{"compound": "Heusler Ni2MnIn", "method": "PBE", "mean atomic volume [Å³/atom]": 13.9, "experiment": "volume 14.01 Å³/atom (diffraction)"}
{"compound": "GeVCSn", "space_group": "Pmm2", "method": "PBEsol", "density of electronic states g(E) within roughly 0.2 eV on either side of the Fermi level [states/eV per atom]": 0.634, "mean Fermi speed [10⁵ m/s]": 3.692}
{"compound": "ordered In0.25Sc0.75N", "space_group": "P-6m2", "method": "r²SCAN", "wavenumber of the lowest-lying optical phonon at the Brillouin zone centre (negative if imaginary) [cm⁻¹]": 134.7}
{"compound": "Heusler TaRu2Al", "space_group": "Fm-3m", "method": "PBEsol", "B0 [GPa]": 262}